First-principles data

Task: estimate the PBE result for 6H-SiC (-0.5% uniaxial strain along [11-20]).
Answer: mean atomic volume 10.5 Å^3/atom
When unstrained SiC (6-layer polytype, P63mc) is measured, the volume is 10.36 Å³/atom (diffraction).

Task: estimate the RPBE result for TiSi in Cmmm, #65 (+1.5% biaxial strain in the (010) plane).
Answer: electronic density of states near the Fermi level (within about 0.2 eV) 0.560 states/eV per atom, strain energy per atom 3.230 meV atom⁻¹ and average in-plane normal stress (+ tensile, − compressive) 2.506 GPa

Q: What does PBE+U give for cubic perovskite SrFeO3?
A: The magnetization M is 0.85 μB per atom.
In experiments on it, the saturation moment per atom is 0.7 μB (in a saturating field, 4 K, pulsed-field magnetization along [111]).

Task: estimate the SevenNet-l3i5 (machine-learned potential) result for ordered Ge0.25Si0.75 in Pmn2_1, #31 (-1.5% biaxial strain in the (010) plane) (remark: without LO-TO splitting).
Answer: ω_max(Γ) 457 cm⁻¹
In experiments on Ge0.25Si0.75 (diamond-type random alloy, Fd-3m), the highest zone-centre phonon is 502 cm⁻¹ (film, 300 K, Raman scattering).

Task: estimate the HSE06 result for AlN in Fm-3m.
Answer: calculated minimum direct band gap 7.203 eV
When AlN (F-43m) is measured, the smallest direct gap is 5.93 eV (film, spectroscopic ellipsometry).

Q: What does LDA give for B2 ScAl in Pm-3m (-1.2% biaxial strain in the (001) plane) (remark: doubtful: differences from other cells or methods may come from unequal k-meshes, smearings or other settings; without LO-TO splitting)?
A: The ω_max(Γ) is 299 cm⁻¹.

Task: estimate the SevenNet-l3i5 (machine-learned potential) result for AgCd2FeTe4 in Cm, #8 (+3% biaxial strain in the (001) plane).
Answer: strain energy per atom 7.097 meV atom⁻¹ and average in-plane normal stress (+ tensile, − compressive) 1.150 GPa

Task: estimate the PBE result for Re2Ag in Cmmm.
Answer: formation enthalpy 0.64 eV/atom

Task: estimate the PBE+D3(BJ) result for Sb2Se2Te in R-3m, #166 (-0.5% uniaxial strain along [1-100]).
Answer: strain energy per atom 0.135 meV atom⁻¹ and σ (uniaxial, tension positive) -0.296 GPa

Task: estimate the PBEsol result for Heusler TiCo2Sn in Fm-3m (at 1.5 GPa) (remark: doubtful).
Answer: electronic density of states near the Fermi level (within about 0.2 eV) 0.361 states/eV per atom

Task: estimate the PBEsol result for CoAgAl2 in P4/mmm, #123 (on the lattice of CoCuAl2).
Answer: magnetization M 0.10 μB per atom

Task: estimate the LDA result for InGaAlSb3 in P3m1, #156.
Answer: bulk elastic modulus 52 GPa

Task: estimate the PET-OMat-S+D3(BJ) (machine-learned potential) result for ordered Ga0.2Al0.8P0.2As0.8 in R3m, #160.
Answer: minimum optical phonon frequency ω_min at the Γ point (imaginary modes negative) 47.52 cm⁻¹

Q: What does PBEsol give for Sn8STe7 in Pmmm (-3% biaxial strain in the (100) plane)?
A: The mean atomic volume is 28.8 Å^3/atom.

Q: What does PBE give for SnCdO2 in Cm, #8 (Cm order with 100% unlike pairs)?
A: The formation enthalpy is -1.20 eV/atom.

Q: What does PBEsol give for BaCdN2C2S2Cl2 in Pm, #6?
A: The formation enthalpy is -0.61 eV/atom.

Task: estimate the CHGNet 0.3.0 (machine-learned potential) result for CuFeV4O12 in P-1, #2 (-1% uniaxial strain along [100]).
Answer: mean atomic volume 13.3 Å^3/atom

Task: estimate the PBEsol result for Ta3SnSe6 in P6_3/mcm, #193.
Answer: electronic density of states near the Fermi level (within about 0.4 eV) 0.307 states/eV per atom

Q: What does PBEsol give for NiZnSb in F-43m, #216 (+1.5% uniaxial strain along [111], other dimensions held)?
A: The electronic density of states near the Fermi level (within about 0.2 eV) is 0.379 states/eV per atom, the Fermi-surface average of vF is 8.316 10⁵ m/s, the strain energy per atom is 1.774 meV atom⁻¹ and the σ (uniaxial, tension positive) is 2.411 GPa.

Q: What does r²SCAN give for GeScSbSe4 in I-4m2 (-2.4% uniaxial strain along [001])?
A: The strain energy per atom is 5.953 meV atom⁻¹ and the σ (uniaxial, tension positive) is -3.332 GPa.

Task: estimate the PBEsol result for MoAg in Cmmm, #65 (-2% biaxial strain in the (100) plane).
Answer: electronic density of states near the Fermi level (within about 0.2 eV) 0.725 states/eV per atom and Fermi-surface average of vF 5.511 10⁵ m/s

Task: estimate the LDA result for Ga-I (at 8 GPa) (remark: without LO-TO splitting).
Answer: ω_max(Γ) 288 cm⁻¹
Experimentally, Ga (Cmce) at ambient pressure has a highest zone-centre phonon of 246 cm⁻¹ (Raman scattering).

Q: What does r²SCAN give for anti-CdI2-type CTa2?
A: The mean atomic volume is 13.8 Å^3/atom.
Experimentally, it has a volume of 13.77 Å³/atom (293 K, diffraction).

Task: estimate the PBEsol result for Li2MnSnS4 in I-42m.
Answer: mean atomic volume 21.4 Å^3/atom

Task: estimate the HSE03 result for ordered LiTa0.5Nb0.5O3 in Fm-3m, #225.
Answer: calculated band gap 3.07 eV

Q: What does PBE give for Cd2HgS2Se in P3m1, #156 (+0.8% biaxial strain in the (0001) plane)?
A: The strain energy per atom is 0.813 meV atom⁻¹ and the average in-plane normal stress (+ tensile, − compressive) is 0.683 GPa.

Q: What does optB88-vdW give for HfNiTi2Si4 in P4/mmm (remark: doubtful: it includes the strain energy of another functional's geometry)?
A: The formation enthalpy is -0.34 eV/atom.

Task: estimate the PBEsol+D3(BJ)-ATM result for otavite (CdCO3).
Answer: minimum optical phonon frequency ω_min at the Γ point (imaginary modes negative) 86.12 cm⁻¹, average high-frequency dielectric constant 3.424, directionally averaged long-wavelength refractive index 1.851 and signed birefringence (nε − nω) -0.255
In experiments on it, the refractive index is 1.83 (at 589 nm, in the basal plane, tabulated mineral optical data).

Task: estimate the PET-MAD-S 1.6 (machine-learned potential) result for Ti2SiGe in C2/m (+2% biaxial strain in the (001) plane).
Answer: strain energy per atom 8.136 meV atom⁻¹ and average in-plane normal stress (+ tensile, − compressive) 4.161 GPa

Q: What does PBE give for WFe2B3 in C2/m, #12?
A: The formation enthalpy is -0.30 eV/atom.

Q: What does SevenNet-0 (machine-learned potential) give for ordered Hf0.25Zr0.25Ti0.5Se2 in C222, #21?
A: The formation enthalpy is -1.07 eV/atom.

Q: What does PBEsol give for SnSi5Ge6 in Cm (remark: doubtful: the gap is so narrow that the bands may be inverted)?
A: The conduction-band effective mass is 0.28 m0.